Simulation summary

## monoclinic BaSrTiPbO6 (Cm)
GGA-PBEsol results
formation energy: -2.47 eV per atom

## monoclinic YAlSc4In2N8 (C2/m)
r2SCAN meta-GGA results
V/N: 11.8 A^3/atom

## orthorhombic HfMoC (Pnma), V_Hf^0 defect, 24-atom cell
vdW-DF2 results
density of states within about 0.4 eV of the Fermi energy: 0.602 states/eV per atom

## orthorhombic BiSbS2I2 (Pmn21)
PBE+D3(BJ) results
V/N: 29.4 A^3/atom

## Ta3NbS8, Cl_S defect (next to 1 Nb and 2 Ta) in a sheet, 1 in 24
GGA-PBEsol results
a-axis lattice constant: 6.596 Å
separation of the outermost nuclei along the surface normal: 3.182 Å
average of the 3 shortest interatomic distances from the doping site: 2.560 Å
relative change in area per atom: -0.111 %

## tetragonal PbSn4SeTe4 (I4mm), (100) surface, 6.8 Å film
GGA-PBE results
ionization potential (IP): 4.39 eV

## triclinic In6Se5S (P1), Li_i^0 defect, 36-atom cell, from the pure elements
PBEsol+D3 results
remark: doubtful: it includes the strain energy of another functional's geometry
ΔE_f: -0.81 eV

## InGaSb2 (P3m1), (11-20) surface, 9.1 Å film
HSE06 hybrid DFT results
ionization potential (IP): 5.13 eV

## orthorhombic FeCoB (Fmmm), (110) surface, 5.3 Å film
GGA-PBEsol results
net spin moment: 1.06 μ_B/atom

## orthorhombic W2CoB2 (Immm), (100) surface, 4.7 Å film
GGA-PBE results
density of states within about 0.2 eV of the Fermi energy: 0.808 states/eV per atom

## rock-salt barium monoselenide (Fm-3m)
PBE+D4 results
calculated largest spacing between adjacent energy levels near the Fermi level: 2.002 eV
calculated HOMO-LUMO energy gap ΔE_HL: 2.002 eV
lab value: band gap 3.6 eV

## elpasolite cesium sodium indium chloride, (110) surface, 7.4 Å film
GGA-PBEsol results
E_vac − E_CBM: 3.60 eV

## MgGeN2 (P3m1)
GGA-PBEsol results
incompressibility: 140 GPa

## beta-Sn-type indium monoantimonide, (100) surface, 11.6 Å film
PBEsol+D3(BJ) results
remark: doubtful: it includes the strain energy of another functional's geometry
surface energy γ: 0.73 J m⁻²

## β-gallium monoselenide, two-dimensional structure, 1 layer
PBE+D3(BJ) results
cleavage energy E_cl: 0.30 J m⁻²

## monoclinic Ga4PAs3 (Cm), (010) surface, 4.0 Å film
GGA-PBEsol results
surface energy γ: 0.58 J m⁻²

## TiNiCuZn (P4mm), (110) surface, 8.6 Å film
GGA-PBEsol results
remark: doubtful: it includes the strain energy of another functional's geometry
surface energy γ: 1.61 J m⁻²

## alpha-SnO (P4/nmm), sheet, 2 layers
DFT-LDA results
calculated direct gap E_g,dir: 2.130 eV
lab value: bulk SnO (P4/nmm): smallest direct gap 2.5 eV

## vacancy-ordered double perovskite Cs2TeCl6 (Fm-3m), (111) surface, 18.1 Å film
MACE-MPA-0 (machine-learned potential) results
surface energy γ: 0.07 J m⁻²

## orthorhombic In5P2As3 (Imm2)
GFN1-xTB (tight binding) results
incompressibility: 58 GPa

## tetragonal LaPd2As2 (I4/mmm), Au_Pd defect, 1 in 10
r2SCAN meta-GGA results
density of states within about 0.4 eV of the Fermi energy: 0.318 states/eV per atom

## cubic Li2PtSb (F-43m), (110) surface, 18.0 Å film
GGA-PBE results
work function φ: 4.01 eV

## orthorhombic Ga2PAs (Pmn21), Si_P defect, 1 in 8
r2SCAN meta-GGA results
a-axis lattice constant: 3.936 Å
lattice parameter b: 7.872 Å
c: 5.565 Å
average of the 4 shortest interatomic distances from the doping site: 2.376 Å
change in cell volume per atom: 0.494 %

## TiWN (P3m1)
GGA-PBEsol results
remark: without LO-TO splitting
highest optical phonon frequency at Γ: 612 1/cm

## GeSi5N8 (I-4), neutral Si vacancy (site 1 of 2), 28-atom cell
PBE0 results
calculated largest spacing between adjacent energy levels near the Fermi level: 2.624 eV
calculated HOMO-LUMO energy gap ΔE_HL: 2.212 eV
net spin magnetic moment per cell: 4 Bohr magnetons
max. atomic spin moment m_s: 0.526 Bohr magnetons

## cubic tellurium (Pm-3m)
PBE+D3(BJ) results
calculated bandgap energy: 0.00 eV
lab value: Te (P3121): band gap 0.34 eV (298 K)

## InGaSeTe (P1), Sb substituting for Te (site 1 of 2), 1 in 8
PBE+D3(BJ) results
energy of substitution: 1.14 eV

## trigonal CdZnSeTe (P3m1), V_Te^0 defect, 36-atom cell, from the pure elements
GGA-PBE results
remark: doubtful: it includes the strain energy of another functional's geometry
ΔE_f: 2.37 eV

## Ta2VC3 (Immm), (010) surface, 8.7 Å film
GGA-PBE results
remark: doubtful: it includes the strain energy of another functional's geometry
surface energy γ: 1.34 J m⁻²

## AuSn4, thin film exposing the (001) face, about 10 Å thick, with In for the outermost Sn
GGA-PBE results
work function φ: 3.82 eV

## ScZnInO4 (R3m), (11-20) surface, 8.5 Å film
r2SCAN meta-GGA results
remark: doubtful: it includes the strain energy of another functional's geometry
surface energy γ: 1.22 J m⁻²

## trigonal Ca2Mg4AsBi3 (P3m1), Mg_Ca^0 defect (6-fold site), 30-atom cell, from the pure elements
PET-OMat-S+D3(BJ) (machine-learned potential) results
ΔE_f: 1.87 eV